Q: What does r²SCAN give for hexagonal MgPdY (space group P-62m)?
A: The shear modulus μ is 18 GPa and the E is 51 GPa.

Task: estimate the r2SCAN+U result for NaCuO (space group I4/mmm).
Answer: κL along a at 300 K (BTE, r2SCAN+U) 5.31 W/m·K, lattice thermal conductivity along the b axis at 300 K (BTE, r2SCAN+U) 5.31 W/m·K, lattice thermal conductivity along the c axis at 300 K (BTE, r2SCAN+U) 5.39 W/m·K, largest eigenvalue of κ_lat (r2SCAN+U, phonon BTE, T = 300 K) 5.39 W/m·K, Λ50 (r2SCAN+U phonon BTE, 300 K) 27.4 nm and average κL at 300 K without isotope scattering (r2SCAN+U, phonon BTE) 5.38 W/m·K

Task: estimate the anisotropic Eliashberg theory in PBEsol result for orthorhombic AsSe2Y3 (space group Immm).
Answer: Tc obtained by solving the anisotropic Eliashberg equations 0.2 K

Task: estimate the r2SCANh result for LT-zirconium molybdate.
Answer: calculated minimum direct band gap 4.65 eV, calculated Eg^SOC 4.50 eV, density 3.45 g/cm^3 and E_compound − E_competing phases 6 meV atom⁻¹
Measurements on ZrMo2O8 (phase not stated) find a density of 3.9 g/cm³.

Q: What does r2SCAN+rVV10 give for tetragonal Cd2SSe (space group I-42d)?
A: The E_form is -0.75 eV/atom.

Q: What does r²SCAN give for tetragonal AlPdSc2 (space group P4/mmm)?
A: The density is 4.99 g/cm^3, the E_compound − E_competing phases is 19 meV atom⁻¹, the cohesion energy is 4.63 eV/atom and the density of states at the Fermi energy is 0.40 per eV per atom.

Q: What does r2SCAN+DMFT at 600 K with a fixed double counting, paramagnetic, with an assumed rate for phonons give for orthorhombic CoRu (space group Pmma) (remark: with mostly assumed scattering)?
A: The ρ_DMFT(600 K) is 22 μΩ·cm.

Task: estimate the r²SCAN result for hexagonal CGaNbSc(0001) (space group P-6m2).
Answer: surface energy per unit area 1.63 J m⁻²

Q: What does r²SCAN give for monoclinic Cu3Pd4 (space group C2/m)?
A: The magnetic moment is 0.00 μB per atom.

Q: What does r²SCAN give for LiO4Ti2 spinel(1 1 1)?
A: The vacuum work function is 2.95 eV.

Task: estimate the GGA-PBEsol result for orthorhombic GaHf3O(0 0 1) (space group Cmcm).
Answer: surface energy per unit area 2.12 J m⁻²

Q: What does GGA-PBEsol give for full-Heusler Fe2SiTi (temperature: 300)?
A: The largest principal value of the PBEsol BTE lattice thermal conductivity tensor at 300 K is 62.85 W/m·K, the PBEsol-BTE mean phonon thermal conductivity at 300 K neglecting phonon-isotope scattering is 76.28 W/m·K, the relative contribution of four-phonon processes to the scattering of heat-carrying modes at 300 K, from the Boltzmann transport equation with the PBEsol functional is 7.3 %, the phonon mean free path at 50% cumulative lattice thermal conductivity at 300 K (BTE, PBEsol) is 41.6 nm, the lattice thermal conductivity along the a axis at 300 K from the Boltzmann transport equation with the PBEsol functional is 62.85 W/m·K and the PBEsol phonon thermal conductivity in the b direction at 300 K from Boltzmann transport theory is 62.85 W/m·K.

Q: What does HSE give for trigonal barium zincate (space group P3121) (remark: without LO-TO splitting)?
A: The maximum zone-center phonon frequency (no LO-TO splitting) is 628 cm^-1.

Q: What does r²SCAN give for hexagonal AsBaCu (space group P63/mmc)?
A: The mean atomic volume is 25.1 Å^3/atom.

Task: estimate the HSE result for Li2CdGeS4 (space group Pmn21).
Answer: calculated minimum direct band gap 3.47 eV, density 3.18 g/cm^3 and E_compound − E_competing phases -11 meV atom⁻¹
In experiments on Li2CdGeS4 (Pmn21), the band gap is 3.15 eV.

Task: estimate the r²SCAN result for orthorhombic Cu2FeGeS4 (space group Pmn21).
Answer: TD-DFT optical penetration depth δp at λ = 30.4 nm 54.9 nm, TD-DFT optical penetration depth δp at λ = 58.4 nm 15.6 nm, reflectance at a wavelength of 30.4 nm from time-dependent density functional theory 0.25 % and reflectance at a wavelength of 58.4 nm from time-dependent density functional theory 10.1 %

Q: What does HSE give for orthorhombic calcium orthostannate (space group Pbam)?
A: The static dielectric constant is 11.9.

Task: estimate the r²SCAN result for orthorhombic C4Nb3Sc (space group Cmmm).
Answer: phonon-limited resistivity at 300 K along the most conductive direction (r2SCAN, with any spin-orbit correction) 26.60 μΩ·cm

Task: estimate the r²SCAN result for hexagonal Co6LaSi4 (space group P-6m2).
Answer: density 7.23 g/cm^3, E_compound − E_competing phases 44 meV atom⁻¹, cohesion energy 5.07 eV/atom and density of states at the Fermi energy 0.39 per eV per atom

Task: estimate the HSE result for Cs2RuCl6 (space group Fm-3m).
Answer: calculated band gap 1.74 eV

Task: estimate the r²SCAN result for orthorhombic AsNb2S10 (space group P21212).
Answer: optical dielectric constant calculated with r2SCAN 5.41

Q: What does the bands' velocities (r2SCAN, with PBEsol's spin-orbit correction) give for Tl5Pb4 (space group I4/mmm)?
A: The plasma frequency (r2SCAN, with any SOC correction) is 5.05 eV.

Q: What does HSE give for zinc-blende gallium nitride?
A: The calculated band gap is 3.00 eV.
As measured, GaN (F-43m) has a band gap of 3.3 eV (cubic).

Task: estimate the HSE result for SbF3 (space group Ama2).
Answer: calculated minimum direct band gap 6.11 eV

Q: What does HSE give for orthorhombic Lu2O6U (space group Immm) (temperature: 300)?
A: The c-axis lattice thermal conductivity at 300 K from the Boltzmann transport equation with HSE06 is 6.51 W/m·K.

Q: What does r2SCAN, harmonic give for Zn4Ta2O9 (space group P-3c1) (element: Zn)?
A: The minimum optical phonon frequency at q = 0 (r2SCAN, imaginary given as negative) is 56 cm^-1, the ω_max(Γ) (r2SCAN, no LO-TO splitting) is 815 cm^-1, the minimum r2SCAN phonon frequency at cell-doubling zone-boundary points (negative if imaginary) is 28 cm^-1, the softest unstable phonon frequency calculated with the r2SCAN functional (negative, or 0 if there is none) is 0 cm^-1, the highest r2SCAN phonon frequency is 815 cm^-1 and the phonon DOS centroid (r2SCAN) is 334 cm^-1.

Task: estimate the r2SCAN+U result for orthorhombic CuF6Sr2 (space group Cmce).
Answer: mean atomic volume 14.9 Å^3/atom
In experiments on it, the volume is 14.88 Å³/atom (diffraction).

Task: estimate the TASK result for Ca3Ga2O12Si3 garnet.
Answer: calculated Eg^dir − Eg (TASK) 0.00 eV

Task: estimate the r²SCAN result for monoclinic Ag2P3 (space group C2/m).
Answer: density 5.24 g/cm^3, E_compound − E_competing phases 14 meV atom⁻¹ and cohesion energy 3.21 eV/atom
In experiments on Ag2P3 (phase not stated), the density is 4.63 g/cm³ (293 K).

Q: What does r2SCAN+rVV10 give for monoclinic CdPSb (space group C2)?
A: The density is 5.59 g/cm^3, the E_compound − E_competing phases is 64 meV atom⁻¹ and the cohesion energy is 2.61 eV/atom.

Q: What does HSE06 with spin-orbit coupling where it matters, over all directions give for monoclinic K2O3Zn2 (space group P21/c)?
A: The electron effective mass is 0.32 m_0.

Task: estimate the r2SCAN with spin-orbit coupling result for Cd4ZnS5 (space group R3m).
Answer: spin splitting at the top of the valence band with the r2SCAN meta-GGA 0.000 meV, VBM k-linear spin-splitting strength (r2SCAN+SOC) 0.04 eV Å, Rashba contribution to the spin texture at the valence band edge (r2SCAN) 0.00 %, r2SCAN spin splitting at the conduction band minimum 0.000 meV and r2SCAN k-linear spin-splitting coefficient at the CBM 0.00 eV Å